* ZrSiO4 (Cmmm, orthorhombic): GW (G0W0@PBEsol) computed smallest direct gap 3.242 eV
* NbTiCr2N2 (P4mm, tetragonal): DFT-r2SCAN (remark: doubtful: the average over energy may be far from the value at the Fermi level itself, and can even change the other way) density of electronic states g(E) within roughly 0.2 eV on either side of the Fermi level 0.375 states/eV per atom
* SnCdTe2 (R-3m, rhombohedral), on the lattice of SnZnTe2: DFT-PBEsol mean nearest-neighbor separation 2.958 Å, average distance from the Cd site to its 6 nearest neighbors 2.935 Å
* Sr2HfTiO6 (Pmm2, orthorhombic), +3% biaxial strain in the (001) plane, other dimensions held: DFT-PBE hole effective mass mh* harmonically averaged over directions 1.466 mₑ
* BaB2S4 (Cc, monoclinic), +2.4% biaxial strain in the (100) plane: DFT-PBEsol hole effective mass mh* harmonically averaged over directions 1.933 mₑ, strain-induced change in total energy 5.422 meV atom⁻¹, mean in-plane stress (negative in compression) 1.791 GPa
* HfTiO4 (Pmc21, orthorhombic), +0.75% biaxial strain in the (100) plane: r2SCAN+D3(BJ)-ATM hole effective mass mh* harmonically averaged over directions 3.506 mₑ
* Ga6P2As3Sb (P3m1, trigonal): DFT (LDA) density of electronic states g(E) within roughly 0.4 eV on either side of the Fermi level 0.424 states/eV per atom
* γ-CuBr: SevenNet-0 (machine-learned potential) V/N 23.1 Å³/atom [measured: volume 23.09 Å³/atom (diffraction)]